First-principles data

crystal	space group	system	functional	remark	result	lab value
diiron silicide (Fe2Si)	No. 164	biaxially strained by +0.5% in the (0001) plane	GGA-PBEsol	-	unit-cell parameter a 3.903 Å; c-axis length 4.761 Å; density 7.391 g/cc; nearest-neighbor distance averaged over all atoms 2.362 Å; d_min(Fe–first shell) 2.353 Å; first-shell Fe bond distance (max.) 2.411 Å	unstrained Fe2Si (P-3m1): a = 3.978, c = 5.069 Å (single crystal, single-crystal X-ray diffraction); unstrained Fe2Si (phase not stated): density 7 g/cm³
CuGaC4P4	No. 215	-	r2SCAN+D3(BJ)-ATM	-	hole effective mass m_h* harmonically averaged over directions 1.249 m0; highest zone-center phonon frequency of the computed cell 1457 cm⁻¹	-
Fe9Ge	No. 12	-	HISS	-	calculated energy gap 0.00 eV	-
BaCuGe3	No. 107	-	r2SCAN+SOC	-	average DOS within approximately ±0.2 eV of the Fermi level 0.198 states/eV per atom	-
3R-niobium diselenide	-	-	PBEsol+DMFT	-	maximum long-time d-shell magnetic moment in the paramagnetic phase 0.289 μB; maximum instantaneous local moment of a d shell 1.710 μB; quasiparticle mass enhancement factor m*/m_b 1.205	-
PbGeSi4	Cm	-	GGA-PBEsol	without LO-TO splitting	top zone-centre optical mode 493 cm⁻¹	-
ordered SrSe0.25Te0.75	No. 65	-	r2SCAN+SOC	-	calculated energy gap 1.93 eV	-
Zr3AuGa5	No. 189	-	vdW-DF-cx	doubtful: it includes the strain energy of another functional's geometry	heat of formation -0.52 eV/atom	-
ordered Sc0.75In0.25N	No. 65	-	GGA-PBEsol	without LO-TO splitting	top zone-centre optical mode 619 cm⁻¹	-
CsRbHfCl2I4	Cm	-	r²SCAN	-	calculated energy gap 2.73 eV	-
Na2HgSnSe3S	No. 1	-	SevenNet-0 (machine-learned potential)	-	speed of sound (shear waves, polycrystal) 1.191 km s⁻¹; θ_D from the mean sound velocity 127.6 K	-
CoCu2In2	No. 156	-	PET-OMat-S (machine-learned potential)	-	average volume per atom 16.6 Å3/atom	-
LaGaSi2	No. 164	-	r²SCAN	-	density 5.079 g/cc; nearest-neighbor distance averaged over all atoms 2.634 Å; unit-cell parameter a 4.189 Å; c-axis length 11.40 Å; Ga-site bond length averaged over the 4 nearest neighbours 2.500 Å	-
Cu2Al3	No. 164	shear strain of +3.6% between the [11-20] and [0001] directions	r²SCAN	-	minimum optical phonon frequency ω_min at the Γ point (imaginary modes negative) 129.6 cm⁻¹	-
MgHgZnCdTe4	Cm	-	HSE	-	calculated direct band gap 1.367 eV	-
cubic cadmium telluride	-	-	PET-OMAD-S (machine-learned potential)	-	compression modulus 41 GPa	bulk modulus 42.1 GPa
ScCu2GaO4	P-3m1	at 4 GPa	AM05	-	average volume per atom 11.5 Å3/atom	-
ordered TiAsTe0.25Se0.75	No. 5	-	LDA	-	calculated energy gap 0.00 eV	-
YLuZnIn	No. 139	-	r²SCAN	-	average DOS within approximately ±0.4 eV of the Fermi level 0.551 states/eV per atom; highest zone-center phonon frequency of the computed cell 174.8 cm⁻¹; mixing enthalpy with respect to P4/mmm Y2ZnIn and P4/mmm Lu2ZnIn 1.420 meV atom⁻¹	-
LiS8	No. 5	-	HSE	-	average DOS within approximately ±0.2 eV of the Fermi level 0.210 states/eV per atom	-
TaRh2Ru	No. 123	-	r²SCAN	-	density 14.03 g/cc; nearest-neighbor distance averaged over all atoms 2.721 Å; unit-cell parameter a 3.848 Å; c-axis length 3.900 Å; Ru-site bond length averaged over the 12 nearest neighbours 2.733 Å	-
La4O4BrClI2	I4mm	-	MACE-MPA-0 (machine-learned potential)	-	compression modulus 16 GPa	-
AuCu2Zn	Pmmm	-	GGA-PBEsol	-	minimum optical phonon frequency ω_min at the Γ point (imaginary modes negative) 92.95 cm⁻¹; λ_e-ph 0.261; 300 K electron mean free path 18.86 nm	-
ordered Cd0.5Hg0.5S	No. 115	3/3 superlattice	HSE	-	calculated energy gap 1.12 eV	-
CGeSi3	No. 160	-	HSE	-	average volume per atom 16.4 Å3/atom	-
wolframite indium tantalate	-	-1% axial strain in the [010] direction	GGA-PBEsol	without LO-TO splitting	top zone-centre optical mode 805 cm⁻¹	unstrained InTaO4 (P2/c): highest zone-centre phonon 829 cm⁻¹ (powder, Raman scattering)
CuGePS	No. 160	shear strain of +1.12% between the [1-100] and [11-20] directions	r²SCAN	without LO-TO splitting	top zone-centre optical mode 408 cm⁻¹	-
InGa2Al3N6	No. 156	-	r²SCAN	without LO-TO splitting	top zone-centre optical mode 838 cm⁻¹	-
Sn5C	P-6m2	-	optB86b-vdW	-	average DOS within approximately ±0.4 eV of the Fermi level 0.348 states/eV per atom	-
Y2S3	C2/c	-	vdW-DF3-opt1	-	calculated energy gap 1.65 eV	Y2S3 (monoclinic, P21/m): band gap 2.58 eV
MgHg2S3	No. 156	-	CAM-B3LYP	-	calculated direct band gap 3.489 eV; Hill-averaged shear modulus G_H 21.12 GPa; polycrystalline Young's modulus (Hill) 56.81 GPa; elastic stiffness coefficient c11 90.66 GPa; elastic stiffness coefficient c12 50.33 GPa; elastic stiffness coefficient c13 41.78 GPa	-
MnPtNi2	P4/mmm	-	SevenNet-0 (machine-learned potential)	-	average volume per atom 12.5 Å3/atom	-